First-principles data

Calculations on CdPbSnS$_{3}$ (Pmn2$_{1}$) with PET-MAD-S 1.6 (machine-learned potential) yield a bulk elastic modulus of 41 GPa.
With PET-OMat-S (machine-learned potential), we obtain for SrZn$_{3}$Al (I4mm) a bulk elastic modulus of 44 GPa.
Calculations on YScAl$_{2}$N$_{4}$ (R3m) with PBEsol yield a bulk elastic modulus of 212 GPa.
With PET-OMAD-S (machine-learned potential), we obtain for ordered Si$_{1.5}$Ge$_{1.5}$N$_{4}$ (Cc) a bulk elastic modulus of 194 GPa.
With PBEsol, we obtain for Na3Ag3Sb2 (R-3m) a bulk elastic modulus of 30 GPa.
With PET-OMat-S (machine-learned potential), we obtain for Lu2Zn2Al4SiGe (Amm2) a bulk elastic modulus of 78 GPa.
With PBEsol, we obtain for ScGa$_{4}$AlN$_{6}$ (P3m1) a bulk elastic modulus of 180 GPa.
With PET-OMat-S (machine-learned potential), we obtain for ordered CuBS$_{1.5}$Se$_{0.5}$ (C2) a bulk elastic modulus of 107 GPa.
With PBEsol, we obtain for NbW$_{5}$V$_{2}$ (I4/mmm) a bulk elastic modulus of 275 GPa.
With PET-OMAD-S (machine-learned potential), we obtain for CdGaSbSe (R3m) a bulk elastic modulus of 49 GPa.
With PBEsol, we obtain for Rh3Pd3Zn3In2Ga (Cmm2) a bulk elastic modulus of 173 GPa.
Calculations on MgCdGe2P4 (I-4) with r2SCAN yield a bulk elastic modulus of 73 GPa.
With rVV10, we obtain for Hf$_{2}$PtS$_{6}$ (P$\bar{3}$m1) a bulk elastic modulus of 44 GPa.
Calculations on cotunnite (PbCl$_{2}$) with PET-OMAD-S (machine-learned potential) yield a bulk elastic modulus of 25 GPa. Experiment gives it a bulk modulus of 34 GPa (powder, high-pressure XRD equation of state).
With PET-OMat-S (machine-learned potential), we obtain for Ta2NbMo3C3 (P3m1) a bulk elastic modulus of 243 GPa.
With PET-MAD-S 1.6 (machine-learned potential), we obtain for ordered KAlSe$_{0.5}$S$_{1.5}$ (P1) a bulk elastic modulus of 17 GPa.
Calculations on ordered Zr$_{0.25}$Ti$_{0.75}$AuAl (C2/m) with PBEsol yield a bulk elastic modulus of 141 GPa.
Calculations on Au3Ag2In (P-6m2) with PET-OMAD-S (machine-learned potential) yield a bulk elastic modulus of 117 GPa.
With PBEsol, we obtain for YPd2AlGa2 (P-3m1) a bulk elastic modulus of 108 GPa.
Calculations on Cs$_{4}$RbCuO$_{2}$Te (P4/mmm) with PBEsol yield a bulk elastic modulus of 20 GPa.
Calculations on Ga$_{3}$Al$_{4}$Sb$_{7}$ (I$\bar{4}$m2) with PET-MAD-S 1.6+D3(BJ) (machine-learned potential) yield a bulk elastic modulus of 52 GPa.
Calculations on Sr2PtCu (R3m) with PBEsol yield a bulk elastic modulus of 28 GPa.
With PBEsol, we obtain for Li$_{2}$CuSbS$_{4}$ (I$\bar{4}$) a bulk elastic modulus of 41 GPa.
Calculations on BaCuSn (P$\bar{6}$m2) with SevenNet-0 (machine-learned potential) yield a bulk elastic modulus of 39 GPa.